formula	symmetry	case	theory	computed band gap [eV]	measured
monoclinic Ag3RuS8	P21/c	-	optB86b-vdW	0.0	-
rhombohedral LaBiFe2O6	R3	-	HSE	3.3	LaBiFe2O6 (orthorhombic perovskite, Pnma): band gap = 2.17 eV (ceramic, UV-Vis-NIR diffuse reflectance)
orthorhombic PdSiSe3	Cmmm	-	r2SCAN+rVV10	0.7	-
orthorhombic ZrCo3Ge3	Fmm2	spin polarisation off	r²SCAN	0.0	-
tetragonal ordered Hg0.5Cd0.5SiP2	I-4	-	HSE	2.0	-
orthorhombic YZrO2N	Ibca	-	r²SCAN	2.6	-
trigonal ScAg3Sb2	P-3m1	-	r2SCAN+rVV10	0.0	-
hexagonal ordered Sc0.5Ga0.5N	P63mc	-	r²SCAN	3.0	-
trigonal IrAg	P-3m1	-	r²SCAN	0.0	-
orthorhombic nickel oxide	Cmcm	-	r2SCAN+U	2.2	NiO (Fm-3m): band gap = 4.2 eV (probably optical gap)
rhombohedral Cu2Si2O7	R3	-	r2SCAN+U	1.1	-
monoclinic CoAl2Si	C2/m	-	r²SCAN	0.0	-